| Compound | Symmetry | System | Functional | Atomic volume [A^3/atom] | measured |
|---|---|---|---|---|---|
| phenacite-type Ge₃N₄ | - | - | PBE | 13 | - |
| InAl₂N₃ | Cm, No. 8 | biaxially strained by -0.8% in the (100) plane | PET-OMat-S+D3(BJ) (machine-learned potential) | 12 | - |
| Sr2ZrRuO6 | P4/mmm | started as P4mm | PBE | 14 | - |
| Ta6GeSi | Pm-3 | -1% biaxial strain in the (001) plane | MACE-MPA-0 (machine-learned potential) | 16 | - |
| PbSb2O6-type CaSb₂O₆ | P3̄1m, No. 162 | - | LDA | 13 | volume 13.27 Å³/atom (294 K, diffraction) |
| Ba₂TiSnO₆ | P4/mmm, No. 123 | 6 GPa | SevenNet-l3i5 (machine-learned potential) | 13 | - |
| InCl₃ | P2₁/c, No. 14 | - | rev-vdW-DF2 | 29 | - |
| HfSnS₂Se₂ | P3m1, No. 156 | biaxially strained by +1% in the (0001) plane | rev-vdW-DF2 | 24 | - |
| In₅GaP₆ | P4̄m2, No. 115 | [001] axis strained uniaxially by +2% | PBEsol | 25 | - |
| cubic perovskite BaMoO3 | Pm-3m | +2% biaxial strain in the (110) plane | MACE-MPA-0 (machine-learned potential) | 15 | - |
| AlWMo | Imm2, No. 44 | - | PBE | 16 | - |
| rock-salt YBi | Fm-3m | - | LDA | 29 | - |
| Ru4PbSi3 | R3 | - | PBE | 15 | - |
| GeSi₅ | I4̄m2, No. 119 | biaxially strained by -1.5% in the (110) plane | Tersoff (force field) | 20 | - |
| ZnSiN₂ | R3m, No. 160 | biaxially strained by -1% in the (0001) plane | PBE | 11 | - |
| HfZrSe₄ | I4̄m2, No. 119 | - | RPBE | 29 | - |
| Ru₅Rh | Pmm2, No. 25 | biaxially strained by +1% in the (001) plane | PBE | 14 | - |
| Ti2MoNbRu4 | Pmmm | -2.4% biaxial strain in the (100) plane | r2SCAN | 14 | - |
| CaPd₂Ge₂ | I4/mmm, No. 139 | - | SevenNet-0 (machine-learned potential) | 19 | - |
| Ga₄SbAs₃ | P4̄3m, No. 215 | - | PET-MAD-S 1.6 (machine-learned potential) | 24 | - |
| TaNbN | P31m, No. 157 | - | PET-OMAD-S (machine-learned potential) | 13 | - |
| KSrI3 | P4/mbm | - | r2SCAN | 49 | - |
| BaSeO₄ | F4̄3m, No. 216 | - | revPBE+D3(BJ) | 19 | BaSeO4 (Pnma): volume 15.65 Å³/atom (diffraction) |
| Fe₇Ru | P6̄m2, No. 187 | 4 GPa | PET-OMAD-S (machine-learned potential) | 10 | - |
| Pr₂CrNiO₆ | P2₁/c, No. 14 | - | PBE+U | 12 | - |
| W₄Se₅Te₃ | Cm, No. 8 | - | SevenNet-0+D3(BJ) (machine-learned potential) | 22 | - |
| NbC | P6̄m2, No. 187 | - | PET-OMat-S (machine-learned potential) | 12 | NbC (Fm-3m): volume 11.16 Å³/atom (diffraction) |
| TaReSn₂S₈ | Pmm2, No. 25 | - | PBE+D3(BJ) | 20 | - |
| RuPdGe | P4/nmm, No. 129 | biaxially strained by -1.5% in the (001) plane | PBE | 16 | - |
| HAlO2 | Pmn21 | - | PBEsol | 7 | volume 7.05 Å³/atom (diffraction) |
| Al5As2Sb3 | I-4m2 | +1.5% biaxial strain in the (001) plane | PBE+D3(BJ) | 27 | - |
| InGa₂NAs₂ | P3m1, No. 156 | - | PBEsol | 20 | - |